crystal; symmetry; case; measured; functional; remark; result
monoclinic FeRuP4; P2/m, No. 10; biaxially strained by +1% in the (001) plane; -; r2SCAN+rVV10; -; volume 14 Å³/atom
orthorhombic Co2Ti2SiGe; Pmc21, No. 26; ordered, space group Pmc21, 67% unlike pairs; -; DFT-HSE06; -; calculated VBM–CBM gap 0.0 eV
TaSbO5; Pmc21; -; -; DFT-PBEsol; -; volume 14 Å³/atom
trigonal CsGeO6Cl; P312, No. 149; uniaxial strain ε = -1.6% along [11-20]; -; optB88-vdW; -; electron effective mass m* 0.67 m_0
orthorhombic Pb2CaTe3; Immm, No. 71; -; -; TASK; -; hole effective mass m_h* harmonically averaged over directions 0.208 m_0
orthorhombic Ti2InYO7; Imma, No. 74; -; -; PET-OMat-S (machine-learned potential); -; "G_VRH 73.83 GPa; Young's modulus (Voigt–Reuss–Hill average) 194.8 GPa; VRH Poisson's ratio 0.320; longitudinal sound speed in the polycrystalline material 7.265 km s⁻¹; S-wave velocity of the polycrystalline material 3.741 km s⁻¹; Debye temperature from elastic constants 548.2 K"
C4Br2F6Te; C2/c; -; -; HSE06+D3; -; calculated E_g^dir 3.737 eV
double perovskite WMnBa2O6; -; -; ordered moment 4.5 μB (for Mn, give or take 0.1, at 2 K, by neutron diffraction, on a powder); WC; not the ground state; maximum local spin moment 4.084 μB
tetragonal Al4Ga2P3Sb3; P-4m2, No. 115; -; -; TASK; -; hole effective mass m_h* harmonically averaged over directions 0.244 m_0
orthorhombic WO2; Pbcn, No. 60; -; -; DFT (LDA); -; DOS near E_F (about ±0.4 eV) 0.316 states/eV per atom
tetragonal Al2Cu; I4/mmm, No. 139; -; -; DFT-r2SCAN; doubtful: differences from other cells or methods may come from unequal k-meshes, smearings or other settings; "C11 183.8 GPa; C12 86.73 GPa; C13 68.68 GPa; C33 181.9 GPa; C44 10.61 GPa"
WNbSeTe3; P3m1; -; -; SCAN+rVV10; -; E_f -0.3 eV atom⁻¹